| Formula | Symmetry | Case | expt. | Method | Remark | Result |
|---|---|---|---|---|---|---|
| ZnNi2Br6 | P-31m | - | - | DFT-HSE06 | - | maximum spin magnetic moment on a single atom 1.629 Bohr magnetons |
| CmS2 | P21/m | - | - | PBEsol+SOC | - | maximum spin magnetic moment on a single atom 6.348 Bohr magnetons; magnitude of the largest atomic orbital magnetic moment 0.090 Bohr magnetons |
| cubic U₃Sb₄ | No. 220 | - | ordered moment 2.36 μB (Th3P4 type, for U, U5-6 sites, net moment along [001]) | PBEsol+SOC | - | maximum spin magnetic moment on a single atom 1.657 Bohr magnetons; magnitude of the largest atomic orbital magnetic moment 2.628 Bohr magnetons |
| trigonal W₂MoVTe₈ | No. 156 | +0.75% biaxial strain in the (0001) plane | - | rev-vdW-DF2 | - | maximum spin magnetic moment on a single atom 0.790 Bohr magnetons; energy relative to the unstrained structure 1.190 meV atom⁻¹; average of the two in-plane principal stresses (tension taken as positive) 1.006 GPa |
| WRhCoCu | F-43m | - | - | DFT-r2SCAN | doubtful | maximum spin magnetic moment on a single atom 1.344 Bohr magnetons |
| tetragonal Rb₂CoF₄ | No. 139 | spins alternating (110) planes | - | DFT-HSE06 | - | maximum spin magnetic moment on a single atom 2.756 Bohr magnetons |
| CaFeOTe | P21/m | +2% biaxial strain in the (001) plane, other dimensions held | - | DFT-PBEsol | - | maximum spin magnetic moment on a single atom 3.141 Bohr magnetons; energy relative to the unstrained structure 5.949 meV atom⁻¹; average of the two in-plane principal stresses (tension taken as positive) 2.448 GPa |
| CrMn2Pd | Fm-3m | on the lattice of CrMn2Ni | - | DFT-r2SCAN | doubtful | maximum spin magnetic moment on a single atom 3.757 Bohr magnetons |
| rhombohedral Sr₂La₂NiW₂O₁₂ | No. 166 | at 5 GPa | Sr2La2NiW2O12 (R-3) at ambient pressure: ordered moment 1.84 μB (for Ni, 1.7 K, neutron powder diffraction) | DFT-r2SCAN | - | maximum spin magnetic moment on a single atom 1.638 Bohr magnetons |
| Ni3As2O8 | P-1 | - | - | r2SCAN+rVV10 | - | maximum spin magnetic moment on a single atom 1.705 Bohr magnetons |
| monoclinic Mg₅MnS₆ | No. 12 | - | - | DFT-HSE06 | - | maximum spin magnetic moment on a single atom 4.505 Bohr magnetons |
| hexagonal CrSnO₂ | No. 194 | spins up-down-up-down | - | r2SCAN+SOC | - | maximum spin magnetic moment on a single atom 2.906 Bohr magnetons; magnitude of the largest atomic orbital magnetic moment 0.026 Bohr magnetons; total energy with respect to the solution started from parallel spins 2.176 meV per Cr atom |
| trigonal Cu₂CrGaO₄ | No. 164 | spins up-up-down | - | DFT-HSE06 | - | maximum spin magnetic moment on a single atom 2.871 Bohr magnetons; total energy with respect to the solution started from parallel spins -10.69 meV per Cr atom |
| rhombohedral PbVF₆ | No. 148 | - | - | DFT-HSE06 | - | maximum spin magnetic moment on a single atom 0.966 Bohr magnetons |
| tetragonal Rb₂MoOCl₅ | No. 107 | - | - | optB88-vdW | - | maximum spin magnetic moment on a single atom 0.808 Bohr magnetons |
| Mg2Mn2S3Se | Cm | - | - | DFT-HSE06 | - | maximum spin magnetic moment on a single atom 4.471 Bohr magnetons |
| monoclinic V₃Ru₂Fe₂ | No. 12 | spins parallel | - | HISS | - | maximum spin magnetic moment on a single atom 3.005 Bohr magnetons |
| hexagonal GdAgO₂ | No. 194 | - | - | r2SCAN+SOC | - | maximum spin magnetic moment on a single atom 6.719 Bohr magnetons; magnitude of the largest atomic orbital magnetic moment 0.002 Bohr magnetons |
| orthorhombic RuF₂Cl₂ | No. 65 | on the lattice of RuF2Br2 | - | MS-PBEl | - | maximum spin magnetic moment on a single atom 1.543 Bohr magnetons |
| monoclinic Mn₃FePb₂F₁₂ | No. 5 | - | - | r2SCAN+rVV10 | - | maximum spin magnetic moment on a single atom 4.414 Bohr magnetons |
| UWB4 | Cmmm | +2% biaxial strain in the (001) plane | - | DFT-PBEsol | doubtful | maximum spin magnetic moment on a single atom 0.556 Bohr magnetons |
| monoclinic LiFeBr₂I₂ | No. 5 | +0.75% biaxial strain in the (001) plane | - | DFT-PBEsol | - | maximum spin magnetic moment on a single atom 3.570 Bohr magnetons; energy relative to the unstrained structure 0.174 meV atom⁻¹; average of the two in-plane principal stresses (tension taken as positive) 0.108 GPa |
| tetragonal K₂BaIrO₄ | No. 119 | +2% biaxial strain in the (001) plane | - | M06-SX | - | maximum spin magnetic moment on a single atom 1.844 Bohr magnetons |
| Cs2RuF6 | P-3m1 | - | - | DFT (LDA) | - | maximum spin magnetic moment on a single atom 1.107 Bohr magnetons |
| tetragonal Zr₅Mn₄Ru | No. 123 | on the lattice of Nb5Mn4Ru | - | DFT-PBEsol | - | maximum spin magnetic moment on a single atom 0.589 Bohr magnetons |
| trigonal MgCo₂F₆ | No. 162 | - | - | DFT-r2SCAN | doubtful: it relaxed to a cell whose proportions differ from the given one's by over 8% | maximum spin magnetic moment on a single atom 2.758 Bohr magnetons |
| monoclinic Cr₂Cu₂SbS₆ | No. 12 | spins parallel | - | WC | - | maximum spin magnetic moment on a single atom 2.774 Bohr magnetons |
| NpCl3 | P63/m | +1.5% uniaxial strain along [0001], other dimensions held | - | AM05+U | - | maximum spin magnetic moment on a single atom 4.043 Bohr magnetons; energy relative to the unstrained structure 0.972 meV atom⁻¹; stress along the uniaxial loading direction (positive for tension) 1.005 GPa |
| tetragonal Y₂NiO₄ | No. 139 | - | - | GAM | - | maximum spin magnetic moment on a single atom 1.254 Bohr magnetons |
| MnZn2WO6 | P1 | spins up-up-down | - | DFT-PBEsol | - | maximum spin magnetic moment on a single atom 4.240 Bohr magnetons; energy relative to the ferromagnetically initialized state -23.96 meV per Mn atom |
| triclinic CrGe₂F₆ | No. 2 | - | - | MS1 | - | maximum spin magnetic moment on a single atom 3.734 Bohr magnetons |
| orthorhombic FeSiO₃ | No. 51 | - | - | DFT-HSE06 | - | maximum spin magnetic moment on a single atom 3.688 Bohr magnetons |